DFT results

Hg7Se5Te2 [R3m] by PET-OMAD-S+D3(BJ) (machine-learned potential) -> volume 29.4 Å³ per atom
Ti6IrCu [I4/mmm] by PET-MAD-S 1.6 (machine-learned potential) -> volume 15.8 Å³ per atom
Ti3Pt2NiSi3 [Cm] by hybrid DFT (HSE06) -> volume 15.8 Å³ per atom
NiCo6Al [P4/mmm] by MACE-MPA-0 (machine-learned potential) -> volume 11.2 Å³ per atom
RbKH2S2O6 [P1], +1.5% uniaxial strain along [001] by DFT (r2SCAN) -> volume 14.3 Å³ per atom
PbMg2Cl6 [P-31m] by BEEF-vdW -> volume 26.3 Å³ per atom
Y4PdAu2Zn [R-3m] by PET-OMat-S (machine-learned potential) -> volume 22.9 Å³ per atom
Mn3NiAl4 [Pmmm] by DFT-PBEsol -> volume 12.1 Å³ per atom
Ni2SnBi [P3m1] by DFT-PBEsol -> volume 17.7 Å³ per atom
Cd4GeSiO8 [P2/m], biaxial ε∥ = +0.8%, (010) plane by DFT-PBEsol -> volume 11.3 Å³ per atom
1T-VTe2, magnetic ordering: ferromagnetic by rev-vdW-DF2 -> volume 24.7 Å³ per atom [measured: VTe2 (C2/m): volume 24.47 Å³/atom (diffraction)]
Sc4RhAu2Ga [R-3m], at p = 1.5 GPa by DFT (r2SCAN) -> volume 18.4 Å³ per atom